DFT results

Compound & Space group & Case & Theory & Remark & Result & experimental value \\
\hline
spinel cadmium chromium selenide & - & neutral Se self-interstitial, 28-atom supercell & GGA-PBEsol & doubtful: the moment doesn't fit the electron count, so bands are partly filled on this k-mesh & total spin magnetic moment of the cell 23.89 Bohr magnetons; maximum spin magnetic moment on a single atom 2.985 Bohr magnetons & - \\
orthorhombic GeSiO4 & P21212 & neutral Ge monovacancy, 24-atom supercell & GGA-PBE & - & mean radial displacement of the defect's first coordination shell (positive outward) 0.067 Å; largest displacement of a host atom 0.173 Å & - \\
monoclinic ThSe2S & Pm & - & rVV10 & - & CBM effective mass 0.40 m_e & - \\
Hf3Se5S & - & substitutional As on the S site in a sheet, 1 out of 4 & GGA-PBEsol & - & substitution energy 2.40 eV & - \\
orthorhombic tantala & Pmmn & (010) slab, 19.7 Å thick film & revPBE & - & valence band maximum below the vacuum level 5.22 eV & - \\
ilmenite magnesium metastannate & - & (0001) slab, 18.6 Å thick film & LDA & - & mean nearest-neighbour (NN) spacing 2.002 Å; z_max − z_min of the slab's atomic positions 16.86 Å; shortest interatomic distance 1.883 Å & - \\
orthorhombic WGeSi & Ibam & - & r²SCAN & - & density of states within about 0.4 eV of the Fermi energy 0.158 states/eV per atom & - \\
orthorhombic silver nitrite & Imm2 & two-dimensional (2D) nanosheet, 1 layer thick & PET-OMAD-S+D3(BJ) (machine-learned potential) & - & energy of cleavage 0.54 J m⁻² & - \\
trigonal GeSi3 & P3m1 & - & r²SCAN & - & V/N 20.7 A^3/atom & - \\
trigonal Bi5SbSe4Te5 & P3m1 & substitutional I on the Se site (site 3 of 4), with 25% iodine & r²SCAN+D3(BJ) & - & lattice parameter a 4.371 Å; c 30.05 Å; average bond length at the dopant site (3 nearest neighbors) 3.214 Å; ΔV/V (per-atom volumes) 4.252 % & - \\
PdSeO3 & P21/m & sheet, 2 layers & HSE06@PBE & - & calculated energy band gap 2.53 eV & PdSeO3 (P21/m): optical gap 2.71 eV (nanostructure, 2 layers, UV-vis absorption) \\
eta-AuSn4 & Ccce & (001) slab, 9.7 Å thick film & r²SCAN & doubtful: it includes the strain energy of another functional's geometry & surface energy per unit area 0.44 J m⁻² & - \\
cubic Laves phase MgCu2 & - & substitutional Ag on the Cu site, 1 out of 16 & revPBE & - & density of states within about 0.4 eV of the Fermi energy 0.383 states/eV per atom & - \\
In2TaVO8 & Amm2 & - & PBE0 & - & calculated energy band gap 5.47 eV & - \\
trigonal Al7InN8 & P3m1 & - & r²SCAN & - & density 3.933 g/cm^3; mean nearest-neighbour (NN) spacing 1.900 Å; lattice parameter a 6.318 Å; c 5.078 Å; average distance from In to its 4 nearest neighbors 2.103 Å; average distance from Al to its 4 nearest neighbors 1.902 Å & - \\
monoclinic ZrSnS2Se2 & Pm & two-dimensional (2D) nanosheet, 2L & rev-vdW-DF2 & - & calculated energy band gap 0.00 eV & - \\
orthorhombic Pd2GeSi & Pmc21 & - & GGA-PBE & - & arithmetic mean of the Voigt and Reuss shear moduli 47.06 GPa; isotropic Young's modulus in the Voigt–Reuss–Hill (VRH) scheme 126.5 GPa & - \\
TiTaSi4 & F222 & neutral Ta vacancy, 48-atom cell & r²SCAN & - & density of states within about 0.4 eV of the Fermi energy 0.290 states/eV per atom & - \\
chalcopyrite copper indium diselenide & I-42d & (110) slab, 6.1 Å thick film & r²SCAN & - & mean nearest-neighbour (NN) spacing 2.413 Å; z_max − z_min of the slab's atomic positions 4.538 Å; shortest interatomic distance 2.336 Å & - \\
orthorhombic LiZrNbCu & Pmm2 & (010) slab, 19.5 Å thick film & r²SCAN & doubtful: it includes the strain energy of another functional's geometry & surface energy per unit area 1.44 J m⁻² & - \\
monoclinic BaSrIn2O5 & Cm & - & SevenNet-0 (machine-learned potential) & - & ΔHf -2.11 eV/atom & - \\
ZrGe3Si2N8 & R-3m & neutral N vacancy (next to 3 Ge and 1 Si), 28-atom cell & GGA-PBEsol & doubtful & calculated width of the largest electronic gap close to EF 0.570 eV & - \\
cubic PbGe & F-43m & (110) slab, 9.1 Å thick film & r²SCAN & - & work function Φ 4.42 eV & - \\
trigonal AgCuCl2 & P3m1 & (11-20) slab, 5.9 Å thick film & SevenNet-0 (machine-learned potential) & - & surface energy per unit area 0.03 J m⁻² & - \\
tetragonal Ge2ZrTiO6 & I4mm & - & MACE-MPA-0 (machine-learned potential) & - & ΔHf -2.33 eV/atom & - \\
orthorhombic VPtNi & Imm2 & - & SevenNet-0 (machine-learned potential) & - & lowest zone-centre optic mode frequency (negative when imaginary) 106.6 cm⁻¹ & - \\
trigonal Cd8S4Te3Se & P3m1 & substitutional P on the S site (site 2 of 2), with 25% phosphorus & GGA-PBE & doubtful & total spin magnetic moment of the cell 0.226 Bohr magnetons; maximum spin magnetic moment on a single atom 0.031 Bohr magnetons & - \\
tetragonal SrPbHf2O6 & I-42m & (100) slab, 5.7 Å thick film & GGA-PBEsol & - & CBM depth below vacuum 1.35 eV & - \\
NiAs-type CrTe & P63/mmc & (11-20) surface, 8.1 Å film & LDA & - & net magnetic moment μ 1.68 μB/atom & - \\
Pd2Ni3 & Immm & (001) surface, 13.3 Å film & PET-OMat-S (machine-learned potential) & - & surface energy per unit area 1.60 J m⁻² & - \\
FeB-type titanium monosilicide & Pnma & (100) slab, 9.8 Å thick film & GGA-PBE & - & surface energy per unit area 2.31 J m⁻² & - \\
orthorhombic In2Al3P5 & Imm2 & (100) slab, 6.0 Å thick film & RPBE+D3(BJ) & - & calculated Eg (direct) 0.837 eV & - \\